DFT results

r2SCAN+rVV10 shifted to the HSE06 gap predicts that AuInTe2 in Pbcn, No. 60 has an index of refraction along a at a wavelength of 589 nm of 3.86, a refractive index for 589 nm light polarised parallel to the b-axis of 3.85 and an index of refraction for c-polarized light (589 nm) of 3.78. Experiment gives AuInTe2 (amorphous) a refractive index of 3.8 (film, at 650 nm).
r2SCAN predicts that Y3Ag4AsS8 in R-3m, No. 166 has a second-order elastic constant C11 of 131 GPa, a second-order elastic constant C12 of 56.2 GPa, a second-order elastic constant C13 of 50.7 GPa, a second-order elastic constant C33 of 83.6 GPa, a second-order elastic constant C44 of 6.3 GPa and a second-order elastic constant C14 of 2.5 GPa.
r2SCAN predicts that K3RhO4 in P-1 has an energy above the convex hull of 0.0 meV atom⁻¹, a cohesion energy of 3.71 eV per atom and a crystallographic density D_x of 3.47 g/cm3.
r2SCAN+rVV10 gives gamma-GeTe in Pnma a shear modulus μ of 31.8 GPa, a Young's modulus E of 69.6 GPa, a Poisson ratio of 0.09, a crystallographic density D_x of 6.22 g/cm3, a bulk modulus of 25.9 GPa and an A_U of 1.6. Experiment gives GeTe (R3m) a shear modulus of 20 GPa (resonant ultrasound spectroscopy at room temperature), a Poisson's ratio of 0.27 (resonant ultrasound spectroscopy at room temperature), a density of 6.14 g/cm³ and a bulk modulus of 49.9 GPa. Experiment gives GeTe (rhombohedral, R3m) a Young's modulus of 58.5 GPa (ceramic, 300 K, derived from ultrasonic sound velocities).
r2SCAN+U gives GdPuO4 in I41/amd, No. 141 a number of electrons in occupied 5f states per Pu atom of 4.6, a barycentre of the filled part of the Pu 5f band referenced to the valence band edge E_v of -1.94 eV, a number of electrons in occupied 2p states per O atom of 4.7 and a barycentre of the filled part of the O 2p band referenced to the valence band edge E_v of -2.61 eV.
r2SCAN+rVV10 gives C8H18BrLiN2O4 in Fdd2 a mean atomic volume of 9.4 A^3/atom.
r2SCAN+rVV10 predicts that Pa2O2Cl5 in Cmmm, No. 65 has a number of electrons in occupied 3p states per Cl atom of 5.3 and a barycentre of the filled part of the Cl 3p band referenced to the valence band edge E_v of -4.26 eV.
r2SCAN predicts that CuNiSnS4 in Imma, No. 74 has a m(Cu) of -0.08 μ_B and a m(Ni) of 1.00 μ_B.
r2SCAN+U predicts that KMnF3 in I4/mcm, No. 140 has an electron density-of-states effective mass of 0.52 m_0, a N_C (300 K) of 9.5e+18 cm⁻³, a spacing of the two lowest conduction bands in the spin channel of the CBM of 1.52 eV, a hole effective mass of 12 m_0, a density-of-states mass m_d* for holes of 28 m_0 and a hole effective density of states (Nv) at 300 K of 3.8e+21 cm⁻³.
r2SCAN gives CaPd3P in P4/nmm a Ca 3d PDOS at E_F (states/eV/Ca atom) of 0.099, a Pd 4d PDOS at E_F (states/eV/Pd atom) of 0.37 and a P 3p PDOS at E_F (states/eV/P atom) of 0.67.
r2SCAN+U predicts that Sr5Fe3W2O15 in I4/m has a ΔH_f of -2.63 eV per atom.
r2SCAN gives Mo2Pd4Pt3 in P-1, No. 2 an average imaginary part of the interband relative permittivity (800–2500 nm) of 75.